DFT results

double perovskite Sr<sub>2</sub>InSbO<sub>6</sub> by HSE06 hybrid DFT => theoretical largest eigenvalue gap in the neighborhood of the Fermi level 3.560 eV, theoretical electronic gap between occupied and empty levels 3.560 eV; vs experiment: optical gap 4.0 eV (roughly, leaving aside a weak absorption at lower energies, at room temperature, by diffuse reflectance, on a powder)
orthorhombic MgPdCuO<sub>4</sub> (space group No. 74), neutral magnesium-on-palladium antisite (Mg<sub>Pd</sub>), periodic cell with 28 atoms by HSE06 hybrid DFT => theoretical largest eigenvalue gap in the neighborhood of the Fermi level 0.851 eV, theoretical electronic gap between occupied and empty levels 0.851 eV, total spin moment m<sub>s</sub> of the cell 6 Bohr magnetons, largest on-site spin moment 0.857 Bohr magnetons
MgZn5S3Se3 (space group Pm) by OFR2 => theoretical largest eigenvalue gap in the neighborhood of the Fermi level 1.854 eV, theoretical electronic gap between occupied and empty levels 1.854 eV
rhombohedral CdZn<sub>5</sub>Te<sub>6</sub> (space group No. 146) by r2SCAN meta-GGA => theoretical largest eigenvalue gap in the neighborhood of the Fermi level 1.640 eV, theoretical electronic gap between occupied and empty levels 1.640 eV